DFT results

* alpha-quartz SiO2 in P3221, +2.4% biaxial strain in the (0001) plane: PBE energy difference ΔE with respect to the unstrained lattice 2.928 meV per atom, mean in-plane normal stress in the tension-positive convention 1.673 GPa
* VSnS2Se2 in P3m1, #156: rev-vdW-DF2 average DOS within approximately ±0.2 eV of the Fermi level 0.415 states/eV per atom, degree of spin polarisation around E_F 77.02 %, largest local spin magnetic moment μ_spin 1.177 Bohr magnetons
* cotunnite HfO2, (100) biaxial strain, ε = -1.5%: r²SCAN calculated band gap 3.7 eV [measured: unstrained HfO2 (monoclinic, P21/c): band gap 5.7 eV]
* AgSbO2 in P4mm: PBE+D3(BJ) m_h* (harmonic average over directions) 0.642 m_e
* MgSnO2 in P21/m: r²SCAN0 calculated band gap 3.5 eV
* Sb2Te3 in Pnma: PET-OMAD-S+D3(BJ) (machine-learned potential) wavenumber of the lowest-lying optical phonon at the Brillouin zone centre (negative if imaginary) 24.97 cm⁻¹
* PbS, sheet: HSE06 IP 4.7 eV
* Pt4AgCuIn2 in P4/mmm, #123: MACE-MPA-0 (machine-learned potential) VRH shear modulus G 53.11 GPa, VRH Young's modulus 143.1 GPa, elastic tensor component C11 216.3 GPa, elastic tensor component C12 127.0 GPa, elastic tensor component C13 132.5 GPa, elastic tensor component C33 189.9 GPa
* rock-salt LaS in Fm-3m: PBEsol formation energy from the elements -2.3 eV atom⁻¹ [measured: formation enthalpy -455 kJ/mol (298 K, thermochemical tables)]
* PbO, free-standing 2D crystal, biaxial strain ε_∥ = +0.5%: HSE06 calculated lowest direct bandgap 3.359 eV
* AgHF2 in R-3m, #166: r²SCAN elastic tensor component C33 71.64 GPa, elastic tensor component C44 2.32 GPa, VRH Poisson's ratio 0.479, polycrystalline longitudinal elastic wave velocity v_l 3.315 km/s, polycrystalline transverse sound velocity 0.669 km/s, Θ_D (elastic) 94.53 K
* ZrNiSi2 in Pmn21, #31, uniaxial strain ∥ [001]: -3%: PET-OMat-S (machine-learned potential) energy difference ΔE with respect to the unstrained lattice 5.620 meV per atom, uniaxial stress (tension positive) -4.490 GPa
* Al2InGa3N6 in P31m: PET-OMat-S (machine-learned potential) VRH shear modulus G 103.3 GPa, VRH Young's modulus 256.6 GPa, elastic tensor component C11 316.3 GPa, elastic tensor component C12 107.2 GPa, elastic tensor component C13 78.43 GPa, elastic tensor component C33 333.2 GPa
* Mg6ZnO7 in R-3m, #166, uniaxial strain ∥ [11-20]: +1%: PBEsol volume 9 Å3/atom
* NiAs-type TiAs, (0001) biaxial strain, ε = +0.8%: MS2 volume 17 Å3/atom
* rocksalt SiC, uniaxial strain ∥ [111]: +2.4%: PBE lattice constant a 4.089 Å, density 3.898 g/cm³, mean nearest-neighbor separation 2.044 Å, shortest Si–neighbor distance in the first coordination shell 2.044 Å, longest Si–neighbour distance in the first coordination sphere 2.044 Å, mean transverse strain ε_trans -0.040 % [measured: unstrained SiC (hexagonal, P63mc): density 3.17 g/cm³ (single crystal)]
* Si5Ge3 in P-43m: r²SCAN (remark: doubtful: it includes the strain energy of another functional's geometry) formation energy from the elements 0.0 eV atom⁻¹
* TiMo3N4 in P-6m2, #187: PBEsol (remark: doubtful: it includes the strain energy of another functional's geometry) formation energy from the elements -0.9 eV atom⁻¹
* monoclinic GaAlO3 in C2/m, +5.4% shear strain between [001] and [010]: PBEsol calculated band gap 3.1 eV [measured: GaAlO3 (alloy, R-3c): band gap 6.45 eV (film, XPS energy-loss onset)]
* Os2P2NCl in Pc, #7, uniaxial strain ∥ [010]: -1.5%: LDA lattice constant a 5.587 Å, b 5.514 Å, unit-cell edge length c 5.611 Å, density 10.06 g/cm³, mean nearest-neighbor separation 2.087 Å, shortest Cl–neighbor distance in the first coordination shell 2.252 Å
* S in Pm-3m, #221: PBE compression modulus 85 GPa [measured: S (Fddd): bulk modulus 7.8 GPa (298 K)]
* Pt2SiO4 in Fd-3m: PBEsol average DOS within approximately ±0.4 eV of the Fermi level 0.986 states/eV per atom
* GeSi2N4 in Cc, #9, uniaxial strain ∥ [100]: -0.8%: PBEsol+D3(BJ) calculated lowest direct bandgap 3.263 eV
* Ge7S3Se4 in R3m, #160, ordered, space group R3m, 29% unlike pairs: PBEsol (remark: doubtful: the gap is so narrow that the bands may be inverted) m_h* (harmonic average over directions) 0.162 m_e
* hcp Au in P63/mmc, #194: MACE-MPA-0 (machine-learned potential) Θ_D (elastic) 145.2 K [measured: Au (3-layer polytype, Fm-3m): Debye temperature 170 K (calorimetric, Debye curve fitted where Cm = half of 3R)]
* CuSn5O6 in P4mm, +1.2% biaxial strain in the (001) plane: rev-vdW-DF2 average DOS within approximately ±0.4 eV of the Fermi level 0.150 states/eV per atom, energy difference ΔE with respect to the unstrained lattice 2.603 meV per atom, mean in-plane normal stress in the tension-positive convention 2.105 GPa
* HfGe2SiO8 in P2, #3: PBE (remark: without LO-TO splitting) ω_max(Γ) 801 cm⁻¹
* NbTaSi2 in Pmm2, #25, uniaxial strain ∥ [001]: -2%: PBEsol longest Ta–neighbour distance in the first coordination sphere 3.260 Å, mean transverse strain ε_trans 0.532 %
* BaSrCu2O4 in Amm2, #38, uniaxial strain ∥ [100]: +1.6%: MACE-MPA-0 (machine-learned potential) volume 16 Å3/atom
* InGa3N4 in P3m1, #156: r²SCAN Θ_D (elastic) 541.9 K
* Ca3Ag3SbPAs in P-6, #174: LDA (remark: doubtful: it includes the strain energy of another functional's geometry) formation energy from the elements -0.8 eV atom⁻¹
* tolbachite (CuCl2) in C2/m, +1.5% shear strain between [100] and [010]: rev-vdW-DF2 magnetic moment per atom 0.0 μ_B/atom